{"compound": "Tl2Sn2S3", "space_group": "C2/m", "method": "r2SCAN meta-GGA", "cell volume per atom [Å3/atom]": 28}
{"compound": "L12 Pd₃Fe", "system": "(110) biaxial strain, ε = +1.5%", "method": "DFT (PBEsol)", "net magnetization [Bohr magnetons per atom]": 1.1, "expt.": "unstrained Pd3Fe (Pm-3m): saturation moment per atom = 1.147 μB (experimental moment per unit cell)"}
{"compound": "BiScBa₂O₆", "space_group": "Fm3̄m", "method": "HSE06 hybrid DFT", "remark": "doubtful", "direction-averaged hole mass mh (harmonic mean) [mₑ]": 1.142}
{"compound": "AuNiHf₂", "space_group": "P4mm", "system": "using the Ti₂NiAu cell parameters", "method": "revTPSS", "calculated band gap Eg [eV]": 0.0}
{"compound": "Rb3VSe4", "space_group": "I-43m", "method": "DD-r²SCANH", "calculated smallest valence-to-conduction band gap at the same k-point [eV]": 3.070}
{"compound": "SnGeSi", "space_group": "P-3m1", "method": "HSE06 hybrid DFT", "remark": "doubtful", "calculated band gap Eg [eV]": 0.3}
{"compound": "VNO", "space_group": "P21/c", "method": "PBEsol+DMFT", "calculated band gap Eg [eV]": 0.9}
{"compound": "IrZrLiSi", "space_group": "F4̄3m", "method": "r2SCAN meta-GGA", "effective mass of electrons [mₑ]": 0.44}